{"compound": "Rb3RhH6", "space_group": "Fm-3m", "method": "r2SCAN", "E_f [eV per atom]": -0.40}
{"compound": "HfBaSe3 (001)", "space_group": "No. 63", "system": "d_slab = 5.2 Å", "method": "HISS", "remark": "doubtful: it includes the strain energy of another functional's geometry", "surface energy per unit area [J/m²]": 0.32}
{"compound": "CaMgAuAl", "space_group": "C2/m", "method": "optPBE-vdW", "remark": "doubtful: it includes the strain energy of another functional's geometry", "E_f [eV per atom]": -0.57}
{"compound": "ordered Hf0.6Ti0.4N", "space_group": "No. 139", "method": "r2SCAN", "density of states within about 0.2 eV of the Fermi energy [states/eV per atom]": 0.391}
{"compound": "Cu3Pd5", "space_group": "No. 65", "system": "Li atom occupying a Cu lattice site (next to 2 Cu and 10 Pd), on 1 of 12 sublattice sites", "method": "HSE06", "substitution energy E_sub [eV]": -0.75}
{"compound": "CoAuNa2O4 (010)", "space_group": "No. 38", "system": "d_slab = 3.6 Å", "method": "PBEsol", "remark": "not the ground state", "electron affinity χ [eV]": 3.56}
{"compound": "Mg2Cd2SeTe3", "space_group": "R3m", "system": "neutral Te vacancy (site 3 of 3), 32-atom cell, from the pure elements", "method": "r2SCAN", "formation energy [eV]": 3.00}
{"compound": "MnPbAg2Cl6 (10-10)", "space_group": "No. 148", "system": "d_slab = 7.7 Å", "method": "PBEsol", "VBM depth below vacuum [eV]": 5.99}
{"compound": "LaYPd4Al2", "space_group": "P-6m2", "system": "neutral Pd interstitial, 32-atom cell, from the pure elements", "method": "PBEsol", "formation energy [eV]": -0.49}
{"compound": "In2Sc4O (001)", "space_group": "No. 139", "system": "d_slab = 7.5 Å", "method": "r2SCAN+D3(BJ)-ATM", "vacuum work function [eV]": 3.67}
{"compound": "tetragonal spinel GeCu2O4", "system": "Ru atom occupying a Cu lattice site, on 1 of 8 sublattice sites", "method": "SOGGA", "remark": "doubtful: the moment doesn't fit the electron count, so bands are partly filled on this k-mesh", "total magnetic moment per cell [μ_B]": 2.506, "maximum atom-resolved spin moment [μ_B]": 2.219}
{"compound": "Mo3TiS6Se2", "space_group": "No. 25", "system": "neutral S-on-Se antisite, 24-atom supercell", "method": "r2SCAN+D3(BJ)", "average outward displacement of the defect's nearest neighbors [Å]": -0.026, "largest host-atom relaxation distance [Å]": 0.030}
{"compound": "silver iron sulfide", "space_group": "No. 122", "experiment": "AgFeS2 (I-42d): band gap 0.88 eV (nanostructure, optical measurements on nanowire ensembles)", "method": "HSE06", "calculated widest gap in the density of states around E_F [eV]": 1.869, "calculated energy gap between occupied and unoccupied states [eV]": 1.869, "maximum atom-resolved spin moment [μ_B]": 3.761}
{"compound": "YLaGeSe (11-20)", "space_group": "No. 160", "system": "d_slab = 4.2 Å", "method": "LDA", "VBM depth below vacuum [eV]": 3.71}
{"compound": "silica", "space_group": "No. 182", "system": "Fe atom occupying a Si lattice site, on 1 of 12 sublattice sites", "method": "HSEsol", "calculated energy gap between occupied and unoccupied states [eV]": 1.167, "total magnetic moment per cell [μ_B]": 4, "maximum atom-resolved spin moment [μ_B]": 3.583}
{"compound": "calcium orthostannate", "space_group": "No. 55", "experiment": "band gap 5.05 eV", "method": "CAM-B3LYP", "calculated widest gap in the density of states around E_F [eV]": 7.559, "calculated energy gap between occupied and unoccupied states [eV]": 7.559}
{"compound": "Ba2GeBi2 (010)", "space_group": "No. 12", "system": "d_slab = 6.9 Å", "method": "HSE06", "calculated bandgap [eV]": 0.51}
{"compound": "SnSi7Ge8", "space_group": "Amm2", "system": "neutral Sn-on-Si antisite (site 2 of 4), 32-atom cell, from the pure elements", "method": "r2SCAN", "formation energy [eV]": 0.34}
{"compound": "AlIn5P6", "space_group": "No. 25", "system": "neutral P vacancy (site 3 of 4), 24-atom supercell", "method": "PBE0", "calculated widest gap in the density of states around E_F [eV]": 0.829, "calculated energy gap between occupied and unoccupied states [eV]": 0.000}
{"compound": "RhIrGe4 (100)", "space_group": "No. 141", "system": "d_slab = 8.3 Å", "method": "HSE03+SOC", "remark": "doubtful: it includes the strain energy of another functional's geometry", "surface energy per unit area [J/m²]": 1.13}
{"compound": "CoSe2", "space_group": "Fd-3m", "experiment": "CoSe2 (phase not stated): band gap 0 eV (a metal, no gap)", "method": "PBEsol", "calculated bandgap [eV]": 0.00}
{"compound": "NiCo", "space_group": "No. 62", "method": "HSE03", "calculated bandgap [eV]": 0.00}
{"compound": "In4NP2As", "space_group": "No. 25", "system": "neutral H in an interstitial position, 32-atom supercell", "method": "r2SCAN", "density of states within about 0.4 eV of the Fermi energy [states/eV per atom]": 0.117}
{"compound": "Pt4V", "space_group": "No. 87", "method": "AM05", "density of states within about 0.2 eV of the Fermi energy [states/eV per atom]": 1.222}
{"compound": "palmierite-type Nb2Ba3O8", "system": "H atom occupying an O lattice site (2-fold site), on 1 of 16 sublattice sites", "method": "DD-r2SCANH", "calculated widest gap in the density of states around E_F [eV]": 4.616, "total magnetic moment per cell [μ_B]": 1, "maximum atom-resolved spin moment [μ_B]": 0.488}
{"compound": "ordered Hf0.5Ti1.5Mn", "space_group": "No. 123", "method": "rMS-RPBEl", "remark": "doubtful: it includes the strain energy of another functional's geometry", "E_f [eV per atom]": -0.13}
{"compound": "Ga8P3As5", "space_group": "R3m", "system": "neutral O interstitial, 48-atom cell", "method": "HSE06", "calculated widest gap in the density of states around E_F [eV]": 1.626, "calculated energy gap between occupied and unoccupied states [eV]": 1.626}
{"compound": "Al2AuPtCa", "space_group": "No. 42", "method": "PET-MAD-S 1.6 (machine-learned potential)", "incompressibility [GPa]": 94}
{"compound": "TaNbW6", "space_group": "Imm2", "method": "vdW-DF2", "remark": "doubtful: it includes the strain energy of another functional's geometry", "E_f [eV per atom]": -0.01}
{"compound": "CuRh3", "space_group": "No. 139", "system": "neutral Cu-on-Rh antisite (site 1 of 2), 32-site supercell, μ_Cu at the Cu-rich limit", "method": "MACE-MPA-0 (machine-learned potential)", "formation energy [eV]": 0.45}
{"compound": "cubic perovskite FeBaO3", "system": "Se atom occupying an O lattice site, doped with 16.7% selenium", "method": "r2SCAN", "density of states within about 0.4 eV of the Fermi energy [states/eV per atom]": 0.162, "electron spin polarization in an energy window around E_F [%]": 49.82, "total magnetic moment per cell [μ_B]": 8, "maximum atom-resolved spin moment [μ_B]": 3.171}
{"compound": "Bi3Hg4Ba4K4Sb", "space_group": "No. 215", "method": "SevenNet-l3i5 (machine-learned potential)", "average volume per atom [Å3/atom]": 38.9}